Q: What does r2SCAN+D4 give for Sr2OI2 (space group Ibam) (-1% isotropic strain within the (100) plane)?
A: The volume is 32 Å³/atom.
As measured, unstrained Sr2OI2 (Ibam) has a volume of 31.09 Å³/atom (173 K, diffraction).

Q: What does rMS-RPBEl give for Y3Au2Ga (space group P4/mmm) (+0.75% uniaxial strain parallel to [100])?
A: The volume is 23 Å³/atom.

Task: estimate the HSE06 result for W8Al3C (space group P422).
Answer: volume 14 Å³/atom

Q: What does optB88-vdW give for Pt2IrAg (space group Pmmm)?
A: The volume is 16 Å³/atom.

Task: estimate the r2SCAN+SOC result for ScAuAg2 (space group P4mm).
Answer: volume 18 Å³/atom

Q: What does SevenNet-0 (machine-learned potential) give for Ba3La (space group P-6m2)?
A: The volume is 54 Å³/atom.

Q: What does GAM give for GaAlAsSb (space group Pmm2) (3 GPa)?
A: The volume is 26 Å³/atom.

Task: estimate the PBEsol result for InAl3P4 (space group Amm2).
Answer: volume 22 Å³/atom